{"compound": "SnAg3Y3Se8", "space_group": "R-3m", "system": "point defect Pb(Ag), substitution level 1/6", "method": "r2SCAN", "calculated largest Eg near the Fermi energy [eV]": 0.778, "calculated HOMO-LUMO energy gap ΔEHL [eV]": 0.000}
{"compound": "GaInSeTe", "space_group": "R3m", "system": "point defect Va(Ga)^0 (next to 1 In and 3 Se), supercell of 32 atoms", "method": "HSE06+D3(BJ)", "calculated largest Eg near the Fermi energy [eV]": 0.362}
{"compound": "BeAs2", "space_group": "C2/c", "system": "P substituting for As (site 2 of 5), 1 in 16", "method": "r2SCAN", "calculated largest Eg near the Fermi energy [eV]": 0.632, "calculated HOMO-LUMO energy gap ΔEHL [eV]": 0.632}
{"compound": "IrBa4O6", "space_group": "R-3c", "system": "point defect K(Ba) (8-fold site), substitution level 1/16", "method": "revPBE0", "calculated largest Eg near the Fermi energy [eV]": 1.302, "calculated HOMO-LUMO energy gap ΔEHL [eV]": 0.660, "total spin moment per cell [μB]": 5, "maximum atom-resolved spin moment [μB]": 0.806}
{"compound": "rutile GeO2", "space_group": "P42/mnm", "system": "Au substituting for Ge, 1 in 8", "method": "CAM-B3LYP", "remark": "doubtful", "calculated largest Eg near the Fermi energy [eV]": 1.855, "total spin moment per cell [μB]": 0.000, "maximum atom-resolved spin moment [μB]": 0.000, "measured": "undoped GeO2 (rutile, P42/mnm): band gap 4.68 eV"}
{"compound": "defect chalcopyrite Ga2MnSe4", "method": "HSE06", "calculated largest Eg near the Fermi energy [eV]": 2.459, "calculated HOMO-LUMO energy gap ΔEHL [eV]": 2.459, "maximum atom-resolved spin moment [μB]": 4.556, "measured": "band gap 2.5 eV (single crystal, 298 K, optical absorption edge), ordered moment 4.8 μB (for Mn, neutron powder diffraction at 4.2 and 3 K)"}
{"compound": "VMgO3", "space_group": "Cmcm", "system": "point defect Ni(V), doped with 16.7% nickel", "method": "HSE06", "remark": "doubtful", "calculated largest Eg near the Fermi energy [eV]": 1.145}
{"compound": "Al2Ga2PAs3", "space_group": "Cm", "system": "point defect B(Ga) (site 1 of 3), doped with 25% boron", "method": "DD-RSH-CAM", "calculated largest Eg near the Fermi energy [eV]": 1.896, "calculated HOMO-LUMO energy gap ΔEHL [eV]": 1.896}